First-principles data

Task: estimate the DFT (PBEsol) result for ZrTaRu2 in P4/mmm.
Answer: lowest ω_opt(Γ) (< 0 if imaginary) 103.9 cm⁻¹

Q: What does rVV10 give for Al1 As2 Bi1 In2 in Imm2?
A: The volume per atom is 31.3 Å³ per atom.

Task: estimate the r2SCAN+D3(BJ)+SOC result for Ga4 N1 P2 Sb1 in Pmm2.
Answer: electronic DOS in a window of about ±0.2 eV centered on the Fermi energy 0.099 states/eV per atom

Task: estimate the LDA+U result for vanadium(III) fluoride in Pm-3m.
Answer: spin polarization around the Fermi energy 100 % and maximum spin magnetic moment on a single atom 1.894 μ_B

Task: estimate the hybrid DFT (HSE06) result for As1 Ga3 In1 N3 in Cm (remark: doubtful: it includes the strain energy of another functional's geometry).
Answer: E_f -0.19 eV atom⁻¹

Q: What does WC give for Cu2 Ga1 S4 Y1 in I-4?
A: The E_f is -0.93 eV atom⁻¹.

Q: What does r2SCAN+D3(BJ) give for chalcopyrite copper aluminum sulfide (+1% axial strain in the [001] direction)?
A: The volume per atom is 18.1 Å³ per atom.
When unstrained CuAlS2 (I-42d) is measured, the volume is 18.38 Å³/atom (diffraction).

Q: What does hybrid DFT (HSE06) give for boron nitride in F-43m ([110], [001] shear strain component = +1.5%)?
A: The average nearest-neighbor distance is 1.547 Å, the shortest bond length from N to its first coordination sphere is 1.547 Å and the d_max from N to its first coordination shell is 1.567 Å.

Task: estimate the r2SCAN+SOC result for Al1 Li1 Mo1 Os1 in F-43m (+2.4% (001) biaxial strain).
Answer: calculated band gap 0.00 eV

Task: estimate the DFT-LDA result for Pb3SnS2Se2 in R-3m.
Answer: volume per atom 25.3 Å³ per atom

Task: estimate the hybrid DFT (HSE06) result for Mo1 Si2 W1 in Imm2.
Answer: electronic DOS in a window of about ±0.2 eV centered on the Fermi energy 0.294 states/eV per atom and average Fermi velocity 5.240 10⁵ m/s

Q: What does DFT (PBEsol) give for Ag1 Ca1 Te3 Y1 in Cmcm (remark: without LO-TO splitting)?
A: The highest phonon wavenumber at q = 0 (without LO–TO splitting) is 178 cm⁻¹.

Q: What does DFT (PBEsol) give for Hf2 Rh1 Zn1 in P4/mmm?
A: The bulk modulus B is 154 GPa.

Task: estimate the DFT-LDA result for Sn1 Te4 Ti1 in P3m1 (-1.5% (0001) biaxial strain).
Answer: electronic DOS in a window of about ±0.2 eV centered on the Fermi energy 0.643 states/eV per atom, E_strain 3.361 meV per atom and average in-plane stress (tensile positive) -1.110 GPa

Task: estimate the hybrid DFT (HSE06) result for Cu1 Hf1 Zr1 in I4mm.
Answer: calculated band gap 0.00 eV

Q: What does DFT (r2SCAN) give for Mo1 Pt1 Ti4 in P4/mmm?
A: The electronic DOS in a window of about ±0.4 eV centered on the Fermi energy is 1.189 states/eV per atom and the highest Γ-point phonon frequency of the simulation cell is 301.2 cm⁻¹.

Q: What does hybrid DFT (HSE06) give for Hf1 Mn2 Ti8 Zr1 in P-1?
A: The calculated band gap is 0.00 eV.

Q: What does BEEF-vdW give for Hf1 Se2 Te2 V1 in P-6m2?
A: The lowest ω_opt(Γ) (< 0 if imaginary) is 17.59 cm⁻¹.

Q: What does SCAN+rVV10 give for Al1 Mo1 Pt2 in P4/mmm?
A: The calculated band gap is 0.00 eV.

Q: What does DFT (r2SCAN) give for Cd4 Mg1 S2 Se3 in Imm2 (-1.5% (001) biaxial strain) (remark: without LO-TO splitting)?
A: The highest phonon wavenumber at q = 0 (without LO–TO splitting) is 340 cm⁻¹.

Q: What does SG4 give for Ga1 Pd2 Y3 in P4/mmm?
A: The E_f is -0.77 eV atom⁻¹.

Task: estimate the DFT (PBEsol) result for VIrCo in P63/mmc.
Answer: electronic DOS in a window of about ±0.2 eV centered on the Fermi energy 0.711 states/eV per atom, G_Hill 159.2 GPa, modulus of elasticity (Hill average) 406.6 GPa, single-crystal elastic constant C11 539.2 GPa, single-crystal elastic constant C12 220.0 GPa and single-crystal elastic constant C13 158.8 GPa

Q: What does hybrid DFT (HSE06) give for As5 Ga1 In4 in Imm2 (-1% axial strain in the [100] direction)?
A: The calculated band gap is 0.48 eV.
In experiments on In0.8Ga0.2As (alloy, zinc blende, F-43m), the band gap is 0.51 eV (film, 300 K, photoluminescence).

Task: estimate the DFT (r2SCAN) result for Sc2ZrMg in Pmm2.
Answer: volume per atom 23.7 Å³ per atom

Q: What does vdW-DF-cx give for N3 Nb1 Ta1 Ti1 in Amm2?
A: The calculated band gap is 0.00 eV.

Q: What does DFT (PBEsol) give for Cs2MoOF5 in I4mm (-3.6% biaxial strain in the (001) plane)?
A: The net spin moment is 0.11 μB per atom.

Task: estimate the SevenNet-0 (machine-learned potential) result for Al2 As1 In3 Sb4 in R3m (+1% (10-10) biaxial strain) (remark: without LO-TO splitting).
Answer: highest phonon wavenumber at q = 0 (without LO–TO splitting) 295 cm⁻¹

Q: What does DFT (PBEsol) give for NiSnF6 in R-3 (-1% uniaxial strain along [0001])?
A: The net spin moment is 0.25 μB per atom.

Q: What does DFT (PBEsol) give for NiGa2Se4 in I-4?
A: The electronic DOS in a window of about ±0.2 eV centered on the Fermi energy is 0.695 states/eV per atom, the spin polarization around the Fermi energy is -34.22 % and the maximum spin magnetic moment on a single atom is 0.827 μ_B.

Q: What does DFT (r2SCAN) give for BaAgP in P63/mmc?
A: The calculated minimum direct band gap is 0.785 eV.

Q: What does hybrid DFT (HSE06) give for Cs2TiF4Cl2 in C2/m (at 2 GPa)?
A: The calculated band gap is 4.84 eV.

Task: estimate the PET-OMAD-S (machine-learned potential) result for Mg5 Sb4 Sr1 in P-3m1 (remark: without LO-TO splitting).
Answer: highest phonon wavenumber at q = 0 (without LO–TO splitting) 243 cm⁻¹